First-principles data

When rock-salt ZrC (space group Fm-3m) is calculated with DFT (PBEsol), the DOS within ~0.2 eV of EF is 0.153 states/eV per atom, the mean Fermi velocity ⟨vF⟩ is 5.589 10⁵ m/s, the Voigt–Reuss–Hill shear modulus is 173.1 GPa, the E_VRH is 417.8 GPa, the elastic stiffness constant C11 is 505.6 GPa and the elastic stiffness constant C12 is 103.8 GPa. When ZrC (Fm-3m) is measured, the shear modulus is 165 GPa (NaCl type), the Young's modulus is 400 GPa (ceramic, typical value), the C11 is 472 GPa (cubic, single crystal, 298 K) and the C12 is 98.7 GPa (cubic, single crystal, 298 K).
When Ta3PtSi4 (space group Pm) (+1% isotropic strain within the (001) plane) is calculated with DFT (PBEsol), the mean atomic volume is 15.2 Å³ per atom.
When InAlO3 (space group P63/mmc) (+1% isotropic strain within the (0001) plane) is calculated with DFT (PBEsol), the energy difference ΔE with respect to the unstrained lattice is 2.001 meV/atom and the mean in-plane normal stress in the tension-positive convention is 3.113 GPa.
When HfSnSe3Te (space group Cm) ((100) in-plane biaxial strain of +3%, no out-of-plane cell relaxation) is calculated with DFT-LDA, the DOS within ~0.2 eV of EF is 0.385 states/eV per atom.
When Mg2ZnCl6 (space group C2/m) (+1% biaxial strain in the (100) plane) is calculated with DFT-LDA, the mean atomic volume is 20.8 Å³ per atom.
When ReSeTe (space group P-6m2) is calculated with DFT (r2SCAN) (remark: doubtful: it includes the strain energy of another functional's geometry), the E_form is 0.05 eV per atom.
When WO3 (space group P4/nmm) (-1% biaxial strain in the (001) plane) is calculated with DFT-LDA (remark: doubtful), the conduction-band effective mass is 0.24 m_0. In the lab, unstrained WO3 (P21/c) shows an electron mass of 0.9 m_e (298 K, approximate value).
When orthorhombic barium metatitanate (under uniaxial strain of -1.5% in the [010] direction) is calculated with DFT (PBEsol), the length of lattice vector a is 3.983 angstrom, the b lattice parameter is 5.599 angstrom, the c-axis lattice parameter is 5.698 angstrom, the D_calc is 6.094 g/cc, the average nearest-neighbour interatomic distance is 2.079 angstrom and the shortest O–neighbor distance in the first coordination shell is 1.873 angstrom. In experiments on BaTiO3 (Amm2), a = 3.99, b = 5.669, c = 5.682 Å (diffraction, on the paper's own axes). In experiments on unstrained BaTiO3 (P4mm), the density is 6 g/cm³ (300 K).
When W2MoO9 (space group Cmmm) (under uniaxial strain of +2% in the [010] direction) is calculated with DFT (PBEsol), the mean atomic volume is 15.2 Å³ per atom.
When BC2N (space group P2221) (-2.4% isotropic strain within the (010) plane) is calculated with DFT (PBEsol), the longest N bond length in the first coordination shell is 1.564 angstrom and the strain component in the direction normal to (010) is 0.782 %.
We ran DFT (PBEsol) on ditantalum pentoxide (Ta2O5) (space group Pmm2) and found that its theoretical bandgap energy is 1.98 eV. When Ta2O5 (phase not stated) is measured, the band gap is 4.1 eV (approximate value).
When Sn4C3Ge (space group P3m1) (+1.5% isotropic strain within the (11-20) plane) is calculated with PW91, the DOS within ~0.2 eV of EF is 0.263 states/eV per atom, the energy difference ΔE with respect to the unstrained lattice is 3.942 meV/atom and the mean in-plane normal stress in the tension-positive convention is 2.309 GPa.
When SnSi2CGe2 (space group Imm2) is calculated with DFT (PBEsol), the longest Si bond length in the first coordination shell is 2.350 angstrom.
When BiAlO3 (space group R3m) (pressure: 5 GPa) is calculated with DFT (PBE), the theoretical direct band gap is 2.507 eV.
We ran r2SCAN+rVV10 on TaWS4 (space group P-6m2) (+1.5% isotropic strain within the (0001) plane) and found that its theoretical bandgap energy is 0.00 eV.
When colquiriite-type LiCaCrF6 is calculated with DFT (PBEsol), the length of lattice vector a is 5.084 angstrom, the c-axis lattice parameter is 9.762 angstrom, the D_calc is 3.237 g/cc, the average nearest-neighbour interatomic distance is 1.959 angstrom, the shortest Li–neighbor distance in the first coordination shell is 2.017 angstrom and the longest Li bond length in the first coordination shell is 2.017 angstrom. Experiment gives it a = 5.095, c = 9.72 Å (LiCaAlF6 type).